Task: estimate the HSE06@PBE result for wurtzite gallium monoarsenide(11$\bar{2}$0) surface (space group P6$_{3}$mc, hexagonal) (8.0 Å film).
Answer: theoretical smallest direct gap 2.178 eV
Measurements on bulk GaAs (F-43m) find a band gap of 1.43 eV (bulk).

Q: What does DFT-PBEsol give for Ga$_{3}$As$_{2}$Sb(100) surface (space group I$\bar{4}$m2, tetragonal) (8.2 Å film)?
A: The ionization energy is 4.70 eV.

Task: estimate the DFT-PBE result for the (010) facet of RbAlO$_{2}$ (rubidium aluminate) (space group Pna2$_{1}$, orthorhombic) (11.9 Å film).
Answer: mean distance to the nearest neighbour 2.028 Å, distance between the film's outermost nuclei 11.08 Å and shortest distance between two atoms 1.682 Å

Q: What does DFT-r2SCAN give for BaSrH3NO6 (space group P-6) (remark: doubtful)?
A: The hole mass (harmonic mean over directions) is 2.010 m_e.

Task: estimate the DFT-PBE result for Zr$_{3}$Te$_{2}$S(10$\bar{1}$0) surface (space group R32, rhombohedral) (3.7 Å film).
Answer: theoretical band gap 0.00 eV

Task: estimate the PBEsol+D3(BJ) result for Na$_{6}$PbO$_{5}$(100) surface (space group I4mm, tetragonal) (11.7 Å film).
Answer: theoretical band gap 0.18 eV

Q: What does PBE0@PBE give for 2H-gallium monophosphide(10$\bar{1}$0) surface (16.8 Å film)?
A: The electron affinity is 3.21 eV.
In the lab, GaP (F-43m) shows an electron affinity of 3.75 eV.

Task: estimate the DFT-PBE result for MgZnSe$_{2}$ (space group P6$_{3}$mc, hexagonal).
Answer: elastic constant C13 31.91 GPa, elastic constant C33 89.31 GPa and elastic constant C44 16.63 GPa

Q: What does DFT (LDA) give for the (11-20) surface of BeMgO2 (space group P3m1) (6.1 Å film)?
A: The ionization energy is 5.96 eV.

Task: estimate the DFT-r2SCAN result for Cl substituting for Se (site 1 of 4) in BiSbSe2Te (space group Cm) (1 in 12).
Answer: theoretical widest gap near the Fermi level 0.690 eV and theoretical gap between filled and empty levels 0.000 eV
In experiments on undoped BiSbSe2Te (tetradymite solid solution, R-3m), the band gap is 0.3 eV (77 K, scanning tunneling spectroscopy).

Q: What does DFT-r2SCAN give for In$_{2}$Ga$_{3}$As$_{4}$Sb (space group R3m, rhombohedral)?
A: The theoretical band gap is 0.00 eV.

Q: What does MACE-MPA-0 (machine-learned potential) give for substitutional Nb on the Sc site (Nb$_\text{Sc}$) in ScTa$_{2}$V (space group Pmm2, orthorhombic) (1 in 8)?
A: The substitution energy is -0.90 eV.